Simulation summary

formula; symmetry; case; experiment; method; remark; result
tetragonal FeRhAl2; P4/nmm; -; -; DFT-r2SCAN; the magnetic order is undecided; "site magnetic moment (max.) 2.62 μB; saturation magnetization 0.52 T; absolute value of the spin polarization at EF 25 %; ferromagnetic stabilization energy relative to the lowest competing magnetic order 1 meV per magnetic atom"
cubic LiCoCr4S8; F-43m; -; -; DFT-r2SCAN; -; atomic volume 17 Å³/atom
tetragonal Zr3TaW2TcNiC4; P4mm; -; -; DFT-PBEsol; -; formation energy from the elements -0.5 eV atom⁻¹
triclinic LaAg5In2; P1; -; -; DFT-r2SCAN; -; formation energy from the elements -0.2 eV atom⁻¹
tetragonal Ti3W6Co; P4/mmm; -; -; DFT-r2SCAN; -; "theoretical density 14.07 g/cm^3; decomposition energy (negative if stable) 52 meV/atom; cohesive energy Ec 6.75 eV atom⁻¹; density of states at the Fermi level 0.50 per eV per atom"
orthorhombic GeS2 (germanium(IV) sulfide); Cmcm; (001)-oriented surface; -; DFT-r2SCAN; perhaps lowered by a distortion; surface energy 0.1 J/m²
monoclinic Al2GeSb2; P21; -; -; r2SCAN+rVV10; -; magnetic moment 0.0 μB/atom
monoclinic Cu2ZnMn(AsO4)2; C2/m; -; -; DFT-r2SCAN; -; B0 130 GPa
CuWO3; P4mm; -; -; DFT-r2SCAN; -; "theoretical density 7.29 g/cm^3; decomposition energy (negative if stable) 97 meV/atom; cohesive energy Ec 5.83 eV atom⁻¹; density of states at the Fermi level 0.14 per eV per atom"
orthorhombic CaZn2CoTe4; Pmn21; -; -; DFT-r2SCAN; -; "theoretical density 4.85 g/cm^3; decomposition energy (negative if stable) 159 meV/atom; cohesive energy Ec 2.99 eV atom⁻¹"
Ba2CuTaO6; Fm-3m; -; -; r2SCAN+U; -; atomic volume 13 Å³/atom
tetragonal BaFeCo8Si4; I4/mcm; -; -; DFT-r2SCAN; -; "theoretical density 7.15 g/cm^3; decomposition energy (negative if stable) 137 meV/atom; cohesive energy Ec 4.72 eV atom⁻¹; density of states at the Fermi level 0.46 per eV per atom"
monoclinic ZnGeF4; P21/c; -; -; DFT-r2SCAN; -; formation energy from the elements -2.4 eV atom⁻¹
alpha-lead difluoride; Pnma; -; volume = 16.01 Å³/atom (diffraction); DFT-r2SCAN; -; atomic volume 16 Å³/atom
cubic TiV; Pm-3m; -; -; DFT-r2SCAN; -; magnetic moment 0.0 μB/atom
monoclinic GeSi2Te5; P21/c; -; -; r2SCAN+rVV10; -; atomic volume 33 Å³/atom
trigonal CoGeNS2; P-3m1; -; -; r2SCAN+rVV10; -; calculated minimum direct band gap 0.33 eV
monoclinic PdAs4; P21/c; -; -; DFT-r2SCAN; -; magnetic moment 0.0 μB/atom
rhombohedral HgVO3; R-3c; -; -; DFT-r2SCAN; -; B0 212 GPa
trigonal LiPb4MnTa5S11; P3m1; -; -; r2SCAN+rVV10; -; calculated VBM–CBM gap 0.0 eV
MoPt3P5; Pca21; -; -; r2SCAN+rVV10; the magnetic order is undecided; "site magnetic moment (max.) 0.37 μB; saturation magnetization 0.00 T; absolute value of the spin polarization at EF 0.00 %; ferromagnetic stabilization energy relative to the lowest competing magnetic order -3 meV per magnetic atom"
tetragonal MnCo2As; P4/nmm; -; -; DFT-r2SCAN; -; formation energy from the elements -0.2 eV atom⁻¹
cubic Hf3P4; I-43d; -; -; DFT-r2SCAN; -; "theoretical density 9.13 g/cm^3; decomposition energy (negative if stable) 156 meV/atom; cohesive energy Ec 5.76 eV atom⁻¹; density of states at the Fermi level 0.10 per eV per atom"
Pa2OsAl3; P63/mmc; -; -; DFT-r2SCAN; -; "site magnetic moment (max.) 0.30 μB; saturation magnetization 0.08 T; absolute value of the spin polarization at EF 23 %; ferromagnetic stabilization energy relative to the lowest competing magnetic order 4.6 meV per magnetic atom"
CuMg2InSe4; I-4; -; -; r2SCAN+rVV10; -; atomic volume 25 Å³/atom
natisite-type lithium vanadyl silicate; -; -; ordered moment = 0.55 μB (powder, for V, 1.5 K, polarised neutron diffraction); r2SCAN+U; -; "site magnetic moment (max.) 0.71 μB; saturation magnetization 0.00 T; ferromagnetic stabilization energy relative to the lowest competing magnetic order -1 meV per magnetic atom"
monoclinic NaScGeS4; C2/m; -; -; r2SCAN+rVV10; -; "theoretical density 2.74 g/cm^3; decomposition energy (negative if stable) 53 meV/atom; cohesive energy Ec 4.37 eV atom⁻¹"
monoclinic ZnAl2S4 (zinc aluminum sulfide); Cm; -; -; DFT-r2SCAN; -; magnetic moment 0.0 μB/atom
monoclinic Mg3O2S; C2/m; -; -; r2SCAN+rVV10; -; formation energy from the elements -2.5 eV atom⁻¹
triclinic Bi3O4; P-1; -; -; r2SCAN+rVV10; -; magnetic moment 0.0 μB/atom
tetragonal Co2NbSi; I4/mmm; -; -; DFT-r2SCAN; -; atomic volume 13 Å³/atom
triclinic CsK2Si2NH4F20; P1; -; -; DFT-r2SCAN; -; "theoretical density 2.46 g/cm^3; cohesive energy Ec 3.79 eV atom⁻¹"